Computed values

Experimentally, RuGe (B20 cubic, P213) has a band gap of 0.15 eV (ceramic, electrical resistivity). At the r²SCAN level, RuGe (space group Pnma) shows a theoretical bandgap of 0.0 eV. According to r²SCAN, TiNb5 (space group Cmmm) has an a-axis length of 4.643 Å, a lattice constant b of 13.95 Å, a unit-cell parameter c of 3.305 Å, a density ρ of 7.947 g/cm^3, a mean NN distance of 2.829 Å and a shortest Ti nearest-neighbour distance of 2.850 Å. At the MACE-MPA-0 (machine-learned potential) level, RbAlO2 (space group I-42d) shows a formation enthalpy of -2.7 eV/atom. According to M11, K2HgSiSe4 (space group I-42m) (-2.4% strain applied along the [001] axis) has a theoretical minimum direct band gap of 7.356 eV. At the HSE06 level, NaLi2Lu3S6 (space group C2/m) shows a theoretical bandgap of 3.1 eV. At the HSEsol level, NbNiCu2 (space group Pmmn) shows a theoretical bandgap of 0.0 eV. At the WC level, Sr2IrCuN2 (space group Pmmm) shows an electronic density of states near the Fermi level (within about 0.2 eV) of 0.285 states/eV per atom. According to LDA, TiVC2 (space group P4/mmm) has a cell volume per atom of 9 Å³ per atom. At the SCAN level, Ni7Al (space group I4/mmm) shows an electronic density of states near the Fermi level (within about 0.2 eV) of 0.900 states/eV per atom, a spin polarisation in the vicinity of the Fermi level of -55.67 % and a largest local spin magnetic moment μ_spin of 0.742 Bohr magnetons. According to r²SCAN, SrO2 (space group Cmcm) (-2% strain applied along the [100] axis) has a longest center-to-vertex distance in the O coordination polyhedron of 1.497 Å and a mean strain normal to the load axis of 0.726 %. According to OFR2, Li6S2Se (space group I4/mmm) has a cell volume per atom of 16 Å³ per atom. According to SCAN, MoVSe4 (space group P-6m2) (remark: doubtful: the gap is so narrow that the bands may be crossed or inverted) has a theoretical bandgap of 0.1 eV. According to MACE-MPA-0 (machine-learned potential), BePbN2 (space group I-42d) has a bulk modulus B0 of 156 GPa. According to HSE06, LuVN2 (space group P63/mmc) (using the LuNbN2 cell parameters) has a minimum optical phonon frequency ω_min at the Γ point (imaginary modes negative) of 63.54 cm⁻¹. At the PBEsol level, Cr2InGaO8 (space group Imm2) shows a formation enthalpy of -1.6 eV/atom. According to PBEsol, VTaNbC3 (space group P-3m1) has an electronic density of states near the Fermi level (within about 0.4 eV) of 0.411 states/eV per atom, a Hill shear modulus of 219.4 GPa, a VRH Young's modulus of 537.0 GPa, an elastic stiffness constant C11 of 601.2 GPa, an elastic stiffness constant C12 of 172.3 GPa and an elastic stiffness constant C13 of 201.2 GPa. When unstrained GaS (P63/mmc) is measured, the thermal conductivity is 10 W/(m K) (single crystal, in the basal plane, 295 K, steady-state heat flow). At the rev-vdW-DF2 level, 2H-GaS (+0.75% strain applied along the [0001] axis) shows a minimum optical phonon frequency ω_min at the Γ point (imaginary modes negative) of 29.08 cm⁻¹, an average lattice thermal conductivity at 300 K of 20.76 W m⁻¹ K⁻¹, a κ_lat ⊥ c at 300 K of 30.33 W m⁻¹ K⁻¹, a κL along the c axis at 300 K of 1.626 W m⁻¹ K⁻¹ and a directionally averaged lattice thermal conductivity at 300 K without isotope scattering of 22.20 W m⁻¹ K⁻¹. At the LDA level, HfRu2P2 (space group I4/mmm) shows a formation enthalpy of -0.9 eV/atom. At the PBEsol level, MgCuZn (space group I4mm) shows a cell volume per atom of 15 Å³ per atom. Measurements on unstrained Lu2O2S (P-3m1) find a band gap of 4.48 eV (powder, diffuse reflectance). According to HSE06, Lu2O2S (space group P63/mmc) (using the Sc2O2S cell parameters) has a theoretical bandgap of 4.3 eV. According to rVV10, PtZr2S3Se3 (space group P3m1) has a minimum optical phonon frequency ω_min at the Γ point (imaginary modes negative) of 23.17 cm⁻¹. At the PBEsol level, Cd2Zn3Se4Te (space group Imm2) shows a me* of 0.07 m_0. At the PET-MAD-S 1.6 (machine-learned potential) level, MgZnO2 (space group Cmmm) (pressure: 3 GPa) shows an average lattice thermal conductivity at 300 K of 26.19 W m⁻¹ K⁻¹ and a directionally averaged lattice thermal conductivity at 300 K without isotope scattering of 27.94 W m⁻¹ K⁻¹. According to HSE06, Pd2SiGeS6 (space group Cm) (remark: doubtful: it includes the strain energy of another functional's geometry) has a ΔE_mix vs. C2/m PdGeS3 and C2/m PdSiS3 of 0.786 meV per atom.